GaB3N2P2 (Cm, No. 8) was studied in r2SCAN, where its calculated VBM–CBM gap equals 0.0 eV. BaCdAsF (P4/nmm, No. 129) was studied in LDA, where its calculated VBM–CBM gap equals 0.8 eV. A sheet of Sb2Se3 (Pnma) (2 layers) was studied in HSE06, where its calculated VBM–CBM gap equals 1.2 eV. When bulk Sb2Se3 (orthorhombic, Pnma) is measured, the band gap is 1.2 eV (0 K, approximate). Within HSEsol, the (010) surface of Ga2AlAs2Sb (Imm2) (8.3 Å film) is found to have a calculated VBM–CBM gap of 1.3 eV. Within HSE06, the (001) rutile SnO2 surface (4.9 Å slab) is found to have a calculated VBM–CBM gap of 1.8 eV. When SnO2 (P42/mnm) is measured, the band gap is 3.5 eV (n-type electrode). Within RPBE, the (110) 3C-SiC surface (4.7 Å thick hydrogen-passivated film) is found to have a calculated VBM–CBM gap of 2.9 eV. In the lab, bulk SiC (cubic 3C zincblende, F-43m) shows a band gap of 2.4 eV. Within HSEsol, HfSnS4 (P2/m, No. 10) is found to have a calculated VBM–CBM gap of 0.7 eV. Within PBE, a free-standing 2D crystal of Bi2SbAsS3Te3 is found to have a calculated VBM–CBM gap of 0.8 eV. Within PBE0, InSc2AlO6 (R3, No. 146) is found to have a calculated VBM–CBM gap of 6.2 eV. Within LDA, the (100) Mn2FeSn surface (Ama2, No. 40) (4.3 Å slab) is found to have a calculated VBM–CBM gap of 0.0 eV. Within r2SCAN, ScGaO3 (C2/m, No. 12) is found to have a calculated VBM–CBM gap of 4.1 eV. Within PBE, the (010) Al5GaSb6 surface (Cm, No. 8) (19.8 Å slab) is found to have a calculated VBM–CBM gap of 0.7 eV. A free-standing 2D crystal of Sc2SeTe2 (R3m, No. 160) (3-layer-thick film) was studied in PBE+D3(BJ), where its calculated VBM–CBM gap equals 0.3 eV. A free-standing 2D crystal of Hf2ZrTiN4Br4 (Fmm2, No. 42) (1L) was studied in r²SCAN+D3(BJ), where its calculated VBM–CBM gap equals 1.8 eV. the (10-10) Sn3SSe2 surface (P-3m1, No. 164) (3.6 Å slab) was studied in LDA, where its calculated VBM–CBM gap equals 0.0 eV. PtAu (P4/mmm, No. 123) was studied in PBEsol, where its calculated VBM–CBM gap equals 0.0 eV. In the lab, Au0.5Pt0.5 (alloy) shows a band gap of 0 eV (metallic, no gap).